Simulation summary

Task: estimate the PET-OMAD-S (machine-learned potential) result for PbTi2ZrS6 (P4/mmm).
Answer: enthalpy of formation -0.9 eV/atom

Task: estimate the MACE-MPA-0 (machine-learned potential) result for Zn3WN4 (P2_1, No. 4).
Answer: enthalpy of formation -0.2 eV/atom

Q: What does PBEsol+D3(BJ) give for BiSbS2 (P3m1, No. 156)?
A: The enthalpy of formation is -0.5 eV/atom.

Task: estimate the DFT (LDA) result for ZrBr4 (zirconium(IV) bromide) (P2/c, No. 13) (remark: doubtful: it includes the strain energy of another functional's geometry).
Answer: enthalpy of formation -1.7 eV/atom
In the lab, ZrBr4 (cubic, Pa-3) shows a formation enthalpy of -760.7 kJ/mol (298 K).

Q: What does DFT-PBE give for AgIn4 (P-6m2) (remark: doubtful: it includes the strain energy of another functional's geometry)?
A: The enthalpy of formation is 0.0 eV/atom.

Task: estimate the DFT-r2SCAN result for NiAs-type titanium monoantimonide (initialized in the P63/mmc phase).
Answer: enthalpy of formation -0.6 eV/atom
In experiments on it, the formation enthalpy is -127 kJ/mol (give or take 0.025, at 298 K, by direct synthesis calorimetry).

Q: What does WC give for CdAuAlO4 (R3m, No. 160) (remark: doubtful: it includes the strain energy of another functional's geometry)?
A: The enthalpy of formation is -1.3 eV/atom.

Task: estimate the DFT-PBE result for Cs2ZrBrI5 (I4mm, No. 107).
Answer: enthalpy of formation -1.5 eV/atom

Task: estimate the DFT-r2SCAN result for Ge5C3 (P3m1).
Answer: enthalpy of formation 1.1 eV/atom

Task: estimate the DFT-r2SCAN result for Si3C2Ge (P6_3mc, No. 186) (remark: doubtful: it includes the strain energy of another functional's geometry).
Answer: enthalpy of formation 0.2 eV/atom

Q: What does DFT-PBE give for MnCoNi (P3m1, No. 156)?
A: The enthalpy of formation is 0.1 eV/atom.

Q: What does r2SCAN+rVV10 give for CdSnSe2 (P-6m2, No. 187)?
A: The enthalpy of formation is -0.3 eV/atom.

Task: estimate the optB86b-vdW result for MnCoGe (P6_3/mmc, No. 194) (remark: doubtful: it includes the strain energy of another functional's geometry).
Answer: enthalpy of formation -0.2 eV/atom

Task: estimate the DFT-PBE result for Ca2ZrSnO6 (P4/mmm) (remark: doubtful: it includes the strain energy of another functional's geometry).
Answer: enthalpy of formation -2.6 eV/atom

Task: estimate the MACE-MPA-0+D3(BJ) (machine-learned potential) result for NaTaSe3 (R3c, No. 161).
Answer: enthalpy of formation -0.7 eV/atom

Task: estimate the revPBE result for CSi5 (P3m1, No. 156) (remark: doubtful: it includes the strain energy of another functional's geometry).
Answer: enthalpy of formation 0.3 eV/atom

Task: estimate the PET-OMat-S (machine-learned potential) result for HfTa2Nb2N5 (Amm2, No. 38).
Answer: enthalpy of formation -1.1 eV/atom

Task: estimate the optB86b-vdW result for SnCSi14 (P-42m, No. 111) (remark: doubtful: it includes the strain energy of another functional's geometry).
Answer: enthalpy of formation 0.1 eV/atom

Q: What does PET-OMAD-S (machine-learned potential) give for SiSn (P6_3/mmc, No. 194)?
A: The enthalpy of formation is 0.3 eV/atom.

Q: What does PET-OMAD-S (machine-learned potential) give for Mo6SbTe8 (R-3, No. 148)?
A: The enthalpy of formation is -0.1 eV/atom.

Q: What does DFT-PBE give for Nb2Si3C5 (R3m, No. 160) (remark: doubtful: it includes the strain energy of another functional's geometry)?
A: The enthalpy of formation is 0.0 eV/atom.

Task: estimate the DFT-r2SCAN result for Sr2TiNbO6 (P4/mmm, No. 123).
Answer: enthalpy of formation -3.3 eV/atom

Task: estimate the DFT-r2SCAN result for LiCuIBr (P3m1, No. 156).
Answer: enthalpy of formation -1.0 eV/atom

Q: What does DFT-PBE give for monoclinic yttrium sesquioxide?
A: The enthalpy of formation is -3.5 eV/atom.
In experiments on Y2O3 (C), the formation enthalpy is -1905.3 kJ/mol (298 K).